First-principles data

| Formula | Space group | System | Method | Result | observed |
|---|---|---|---|---|---|
| SnCuLu | P63mc, no. 186 | - | PBEsol | cell length a 4.428 angstrom; c lattice constant 7.013 angstrom; ρ 9.965 g cm⁻³; mean NN distance 2.706 angstrom | a = 4.464, c = 7.09 Å (powder and single-crystal XRD) |
| HfO2 | P42/nmc | +3% uniaxial strain along [001] | PBEsol | cell length a 3.541 angstrom; c lattice constant 5.285 angstrom; ρ 10.55 g cm⁻³; mean NN distance 2.046 angstrom; shortest Hf–neighbor distance in the first coordination shell 2.046 angstrom; maximum distance from Hf to its first-shell neighbors 2.046 angstrom | unstrained HfO2 (phase not stated): density = 10.2 g/cm³ |